First-principles data

At the HSE06@PBE level, ZrCl4 (P-1, #2) shows a calculated width of the largest electronic gap close to EF of 5.179 eV and a calculated gap between the highest occupied and lowest unoccupied levels of 5.179 eV.

At the DFT-PBEsol level, Zn3HgCdS5 (R3m, #160) shows a reciprocal of the direction-averaged inverse hole effective mass of 0.372 mₑ.

According to DFT-PBEsol, the (10-10) surface of α-AlF3 (R-3c) (4.3 Å film) has a valence band maximum below the vacuum level of 9.9 eV.

According to DFT (LDA), the (10-10) face of SnRb2F6 (P-3m1, #164) (21.4-Å-thick slab) (remark: doubtful: it includes the strain energy of another functional's geometry) has a surface energy of 0.3 J m-2.

According to PET-OMat-S (machine-learned potential), the neutral C vacancy (V_{C}) (site 1 of 3) in Mo3W2C5 (P-6m2, #187) (supercell size: 40 atoms, reference: pure elements) has a defect formation energy of 2.5 eV.

At the rev-vdW-DF2 level, CdCl2-type CoCl2 shows an E_f of -0.7 eV per atom. Experimentally, it has a formation enthalpy of -326 kJ/mol (298 K).

At the DFT-HSE06 level, the (0001) face of ilmenite-type TiZnO3 (9.2-Å-thick slab) shows a calculated E_gap of 4.9 eV. As measured, bulk TiZnO3 (R-3) has a band gap of 3.06 eV.

According to DFT-PBEsol, a neutral S-on-W antisite in VWS4 (P-6m2) (24-atom cell, from the pure elements) (remark: doubtful: it includes the strain energy of another functional's geometry) has a defect formation energy of 5.8 eV.

At the MS2 level, the (100) face of CuH2 (P42/mnm, #136) (12.5-Å-thick slab) (remark: doubtful: it includes the strain energy of another functional's geometry) shows a surface energy of 0.0 J m-2.

At the HSE06@PBE level, a two-dimensional (2D) nanosheet of InSe (R3m, #160) (number of layers: 2) shows a calculated E_gap of 1.7 eV. Experiment gives InSe (R3m) a band gap of 1.47 eV (nanostructure, 5 layers, 300 K, Photoluminescence).

According to DFT-PBEsol, InAlAsP (Cm) has a reciprocal of the direction-averaged inverse hole effective mass of 0.229 mₑ and a formation energy referenced to the Cm phases of InAlAs2 and InAlP2 of 3.686 meV per atom.

According to DFT-PBEsol, the (001) face of rock-salt TiN (16.8-Å-thick slab) has a mean nearest-neighbour (NN) spacing of 2.072 Å, a slab thickness d between the centres of the outermost atoms of 14.85 Å and a shortest nearest-neighbor distance of 1.981 Å.

According to AM05, the (100) face of SnGeO4 (I-4m2, #119) (7.8-Å-thick slab) has an EA of 5.0 eV.

According to DFT-PBEsol, the (100) face of NiPtGe2 (Pmn21, #31) (5.4-Å-thick slab) has a workfunction of 4.7 eV.

At the r²SCAN+SOC level, the neutral Ti vacancy (V_{Ti}) (site 1 of 3) in Ti2HfN3 (P2/m, #10) (supercell size: 24 atoms, reference: pure elements) (remark: doubtful: it includes the strain energy of another functional's geometry) shows a defect formation energy of 2.4 eV.

At the DFT-PBE level, Sn3MoS8 (R-3m, #166) shows a DOS near EF (about ±0.4 eV) of 0.477 states/eV per atom.